Simulation summary

Task: estimate the EAM (force field) result for Ni2AgCu3 [#6].
Answer: lowest optical-branch frequency at the BZ center (negative for an imaginary mode) 44.76 cm^-1

Task: estimate the SevenNet-l3i5 (machine-learned potential) result for zinc germanium nitride [#156] (remark: without LO-TO splitting).
Answer: top zone-centre optical mode 726 cm^-1
As measured, ZnGeN2 (Pna21) has a highest zone-centre phonon of 785.9 cm⁻¹ (single crystal, polarized micro-Raman).

Task: estimate the r²SCAN result for RhAl2 [Fm-3m].
Answer: density of states within about 0.2 eV of the Fermi energy 0.460 states/eV per atom and mean magnitude of the group velocity on the Fermi surface 8.386 10⁵ m/s

Q: What does rev-vdW-DF2 give for ω-titanium (under 8 GPa) (remark: doubtful: the average over energy may be far from the value at the Fermi level itself, and can even change the other way)?
A: The density of states within about 0.2 eV of the Fermi energy is 0.955 states/eV per atom.

Q: What does DFT-LDA give for Ag3Cu3Sn2 [#6]?
A: The calculated bandgap is 0.00 eV.

Task: estimate the GGA-PBEsol result for SnGeSi2O8 [#35] (ε_biax = +1.6% in the (100) plane).
Answer: a-axis lattice constant 6.101 Å, unit-cell parameter b 6.376 Å, unit-cell edge length c 5.866 Å, density ρ 5.465 g cm⁻³, mean distance to the closest neighbouring atom 1.831 Å and shortest bond length from Sn to its first coordination sphere 2.030 Å

Q: What does optB88-vdW give for hafnium titanate [#59] (under 8 GPa)?
A: The electron effective mass is 0.94 m_0.

Task: estimate the r²SCAN result for SnSi3O8 [Immm] (remark: without LO-TO splitting).
Answer: top zone-centre optical mode 944 cm^-1

Q: What does LAK give for Ca2TiSnO6 [#38]?
A: The calculated bandgap is 3.23 eV.

Task: estimate the GGA-PBE result for gallium antimonide [#123] (under 6 GPa).
Answer: mean atomic volume 22.4 A^3/atom

Q: What does rev-vdW-DF2 give for alpha-AgF2 [Pbca] (-3% uniaxial strain along [100])?
A: The calculated bandgap is 0.00 eV.
Measurements on unstrained AgF2 (alpha-AgF2, Pbca) find a band gap of 2.2 eV (ceramic, spectroscopic ellipsometry).

Q: What does GGA-PBEsol give for CdZnS2 [P3m1]?
A: The electron effective mass is 0.14 m_0.

Task: estimate the PBE+D3(BJ) result for Sn2WMoS8 [#25] (-1.5% uniaxial strain parallel to [100]).
Answer: density of states within about 0.4 eV of the Fermi energy 0.351 states/eV per atom, strain energy per atom 2.191 meV/atom and axial stress under uniaxial loading (tensile positive) -1.325 GPa

Task: estimate the PET-OMat-S (machine-learned potential) result for TaSi2CGe2 [#156].
Answer: lowest optical-branch frequency at the BZ center (negative for an imaginary mode) 37.59 cm^-1

Q: What does PBEsol+D3(BJ) give for InAlP2 [#115] (-1% uniaxial strain parallel to [001])?
A: The strain energy per atom is 0.452 meV/atom and the axial stress under uniaxial loading (tensile positive) is -0.630 GPa.

Q: What does RPBE give for a sheet of CrGaS2I2?
A: The total magnetic moment per atom is 0.50 μB/atom.